According to r2SCAN meta-GGA, SrGa2Ge2O8 in P2_1/c has a position of the hole polaron level relative to the valence band edge of 2.20 eV and a STH binding energy of 0.896 eV. At the the study of a defect in DD-RSH-CAM (with r2SCAN+rVV10's lattice and size correction) level, substitutional Ag on the Pb site (Ag(Pb)) in massicot (PbO) shows a DD-RSH-CAM donor transition level below the conduction band minimum of 2.57 eV, a defect acceptor level above the VBM (DD-RSH-CAM) of 0.90 eV and a DD-RSH-CAM energy separation between the deepest defect level and the nearer of the VBM and CBM of 0.90 eV. At the r2SCAN meta-GGA level, ScSbSe3 in Pnma shows a high-frequency dielectric constant ε∞ (r2SCAN) of 9.47. At the r2SCAN+rVV10 level, BaHgSe2 in Pmc2_1 shows a ΔHf of -1.4 eV/atom. According to r2SCAN meta-GGA, Ga5As3Te3 in Cm has an average volume per atom of 27 Å³/atom. At the r2SCANh level, Y8BiSc18N27 in P-3m1 shows a ΔHf of -2.0 eV/atom. According to r2SCAN+rVV10, Li2MoBr6 in R-3 has a total magnetic moment per atom of 0.2 μ_B/atom. At the r2SCAN+rVV10 level, AgSn15Te16 in Im-3m shows a mass per unit volume of 6.56 g/cm³, an energy relative to the most stable decomposition products of 5 meV atom⁻¹, a cohesive energy of 3.24 eV/atom and a density of states at the Fermi level of 0.25 per eV per atom. At the r2SCAN meta-GGA level, CoPd6Cu(111) surface in Fm-3m shows a surface formation energy of 1.5 J/m². At the r2SCAN+rVV10 level, Sb2N5F11(11-1) surface in C2/c shows a surface formation energy of 0.1 J/m². At the r2SCAN meta-GGA level, Th3N4 in R-3m shows an average volume per atom of 17 Å³/atom. When it is measured, the volume is 16.94 Å³/atom (diffraction). According to r2SCAN meta-GGA, Nb4O5(201) surface in P4_2/nmc has a surface formation energy of 1.5 J/m².